InK2CsCl4 [#10] by hybrid DFT (HSE06) -> calculated band gap 4.4 eV
Al2SiGeTe6 [Cm] by hybrid DFT (HSE06) -> calculated band gap 1.7 eV
CoLuH6 [#166] by DFT (LDA) -> calculated band gap 0.8 eV
tellurium disulfide (TeS2) [#5], sheared by +2.25% between the [001] and [010] axes by M05-2X -> calculated band gap 4.3 eV
FeLiBr4 [#65] by rSCAN -> calculated band gap 0.9 eV
rock salt zirconium monocarbide, +2% strain along the [111] axis, no transverse cell relaxation by SG4 -> calculated band gap 0.0 eV
Na6K3As2P [#71] by hybrid DFT (HSE06) -> calculated band gap 1.4 eV
RuWHf2 [#123] by DFT (LDA) -> calculated band gap 0.0 eV
Zr2Te3SeCl4 [#8] by HSE06+D3(BJ) -> calculated band gap 0.9 eV
CdBaO2 [#166] by B3PW91 -> calculated band gap 3.2 eV
PbAlP [#156] by hybrid DFT (HSE06) -> calculated band gap 0.0 eV
AlGa3N2P2 [#38] by HISS -> calculated band gap 0.9 eV
SrLuCuS3 [Cmcm] by DFT (r2SCAN) -> calculated band gap 1.6 eV
Cu4AuEr [#216], ε_biax = -1.2% in the (001) plane by DFT (PBEsol) -> calculated band gap 0.0 eV
beta-NaFeO2-type zinc germanium nitride by GLLB-SC -> calculated band gap 3.1 eV [observed: band gap 3.4 eV (direct)]
Zr6MoTi2N3 [#12] by DFT (LDA) -> calculated band gap 0.0 eV
Mg3CdS4 [P-43m] by DD-r²SCANH -> calculated band gap 4.7 eV
α-mercuric sulfide, sheared by +1.5% between the [0001] and [1-100] axes by HISS -> calculated band gap 3.0 eV [observed: unstrained HgS (red HgS, P3121): band gap 2.1 eV]
MoNb2Hf [#123] by hybrid DFT (HSE06) -> calculated band gap 0.0 eV
Tl2HSBr [P21/m] by evGW0@PBEsol -> calculated band gap 2.8 eV
NaNbTe2 [P-6m2] by TASK -> calculated band gap 0.9 eV
Sc4Zr3TiIn4 [C2/m] by DFT (r2SCAN) -> calculated band gap 0.0 eV
ZnCdSe2 [#186], at the lattice parameters of HgZnSe2 by hybrid DFT (HSE06) -> calculated band gap 1.7 eV [observed: unstrained ZnCdSe2 (alloy, F-43m): band gap 2.1 eV (experimental value quoted from Adachi's 2009 compilation)]
mercury(II) cyanamide (HgCN2) [#122] by DFT (PBEsol) -> calculated band gap 1.9 eV